First-principles data

In the lab, V6O13 (C2/m) shows a volume of 11.49 Å³/atom (diffraction). V₆O₁₃ in C2/m was studied in r²SCAN+U, where its cell volume per atom equals 11.4 A^3/atom.

Rh₄MnTi₅ in P4/mmm was studied in r²SCAN, where its largest spin magnetic moment in an atom-centered sphere equals 0.50 Bohr magnetons.

Ni₂FeNb in I4/mmm was studied in r²SCAN, where its interband ε2 averaged over 800–2500 nm equals 33.

Al₂PrSi₂ in P-3m1 was studied in r²SCAN, where its bulk modulus B0 equals 80 GPa.

Within r²SCAN, Sc₂Y₅La₂ in P-1 is found to have a single-crystal elastic constant C45 of -7.9 GPa, a single-crystal elastic constant C46 of 5.7 GPa and a single-crystal elastic constant C56 of -1.9 GPa.

SnCrAuS₃ in Cmcm was studied in HSE06, where its theoretical band gap equals 0.87 eV.

Within r²SCAN, AlAuHf₄N₂ in P-6m2 is found to have a theoretical band gap of 0.00 eV.

NiCa₈N₂ in C2/m was studied in r²SCAN, where its single-crystal elastic constant C11 equals 66.1 GPa, its single-crystal elastic constant C12 equals 13.3 GPa, its single-crystal elastic constant C13 equals 23.1 GPa, its single-crystal elastic constant C22 equals 70.3 GPa, its single-crystal elastic constant C23 equals 15.0 GPa and its single-crystal elastic constant C33 equals 61.9 GPa.

Within r²SCAN+rVV10, C₃₀H₂₄CoN₈O₁₀ in P-1 is found to have a single-crystal elastic constant C11 of 47.4 GPa, a single-crystal elastic constant C12 of 40.5 GPa, a single-crystal elastic constant C13 of 26.5 GPa, a single-crystal elastic constant C22 of 81.6 GPa, a single-crystal elastic constant C23 of 25.3 GPa and a single-crystal elastic constant C33 of 38.3 GPa.

ScCe₂B₆C₃ in P6/mmm was studied in r²SCAN, where its N(EF) equals 0.42 per eV per atom.

Within r²SCAN, Al₄Ni₁₅Mn in P4/mmm is found to have a total magnetic moment per atom of 0.46 μB/atom.

Cs4AuCl3 in Cmmm was studied in r²SCAN+rVV10, where its mean Bader charge on cesium atoms equals 0.83 e, its mean Bader charge on gold atoms equals -0.78 e and its mean Bader charge on chlorine atoms equals -0.85 e.

Within r²SCAN, Bi3O3S in R-3 is found to have a magnitude of e²qQ/h at the O site of 3.78 MHz, a highest NQR transition frequency for O of 1.10 MHz, a principal component of the electric field gradient at the sulfur site of 0.23 ×10²¹ V/m², a ηQ(S) of 0.00, a magnitude of e²qQ/h at the S site of 0.394 MHz and a highest NQR transition frequency for S of 0.197 MHz.

KNaMnBr4 in P21/m was studied in r²SCAN+U+rVV10, where its Curie–Weiss temperature equals -5.4 K.

Ga₂TlRbF₈ in I-4 was studied in r²SCAN, where its number of electrons in occupied 4p states per Rb atom equals 6.0, its VBM-referenced center of mass of the occupied Rb 4p partial DOS equals -7.45 eV, its number of electrons in occupied 6s states per Tl atom equals 1.9, its VBM-referenced center of mass of the occupied Tl 6s partial DOS equals -1.14 eV, its number of electrons in occupied 6p states per Tl atom equals 0.3 and its VBM-referenced center of mass of the occupied Tl 6p partial DOS equals -3.00 eV.

Within r²SCAN+rVV10, TaTl₂RbSe₄ in I-42m is found to have an electron DOS effective mass of 2.3 m₀, a NC (300 K) of 8.7e+19 per cm³, an energy difference between the first and second conduction bands of 0.01 eV, a mh of 0.67 m₀, a valence-band density-of-states effective mass of 1.4 m₀ and an effective DOS Nv (T = 300 K) of 4.3e+19 per cm³.